Simulation summary

HSE06 hybrid DFT predicts that MgCrO4 (C2/m, #12) has a calculated band gap of 3.94 eV. r²SCANh predicts that Sb3AsTe6 (P21/m, #11) has a calculated band gap of 0.40 eV. HSE06+D3 gives CuHg2GaTe4 (I-42m) a calculated band gap of 0.77 eV. HSE06 hybrid DFT gives UMoO6 (P21/c) a calculated band gap of 4.15 eV. HSE06 hybrid DFT gives Nd3FeO6 (Cmc21, #36) (remark: 4f levels left out) a calculated band gap of 4.29 eV. r²SCAN+rVV10 predicts that Cs2BaP2O6 (R-3m) has a calculated band gap of 5.24 eV. HSE06 hybrid DFT gives Cu2BeSiTe4 (I-42m, #121) a calculated band gap of 0.82 eV. HSE06 hybrid DFT gives Mg7CdZn56O64 (Cm, #8) a calculated band gap of 2.74 eV. HSE06 hybrid DFT gives CBrF3 (Cmc21, #36) a calculated band gap of 6.36 eV. HSE06 hybrid DFT gives BiScTe3 (Pnma, #62) a calculated band gap of 1.22 eV. r2SCAN meta-GGA gives LaSbO (P21/m) a calculated band gap of 0.00 eV. an optimally tuned hybrid predicts that LiVN2 (Pna21, #33) has a calculated band gap of 2.05 eV. HSE06 hybrid DFT predicts that TiSe2 (R-3m, #166) has a calculated band gap of 0.00 eV. As measured, TiSe2 (1T, normal state (1x1x1), P-3m1) has a band gap of 0.07 eV (300 K, earlier equilibrium experiments). DD-r²SCANH with spin-orbit coupling gives NaAcS2 (I41/amd, #141) a calculated band gap of 4.25 eV. GGA-PBEsol predicts that MoB3 (R-3m, #166) has a calculated band gap of 0.00 eV. HSEsol predicts that BaRh2Ge4S6 (Pbca, #61) has a calculated band gap of 2.15 eV. HSE06 hybrid DFT gives Ca2Cu2HfS5 (C2/m, #12) a calculated band gap of 1.11 eV. DD-r²SCANH with spin-orbit coupling gives ordered TlSe0.5S0.5 (Fmmm, #69) a calculated band gap of 1.00 eV. r²SCAN+rVV10 gives YAgSn (P63mc) a calculated band gap of 0.00 eV. HSE06 hybrid DFT gives LiZnBO3 (Cc, #9) a calculated band gap of 5.50 eV. HSE06 hybrid DFT predicts that Mg8AgBe7Si16P32 (I-4, #82) has a calculated band gap of 0.33 eV. HSE06 hybrid DFT gives BPS4 (I222, #23) a calculated band gap of 3.09 eV. In the lab, BPS4 (alloy, Ibam) shows a band gap of 3.3 eV (UV-vis-NIR spectroscopy). r²SCANh gives Cu8In7VSe8S8 (C2) a calculated band gap of 1.24 eV. HSE06 hybrid DFT gives RhHf6Mo11O48 (Cm, #8) a calculated band gap of 1.92 eV.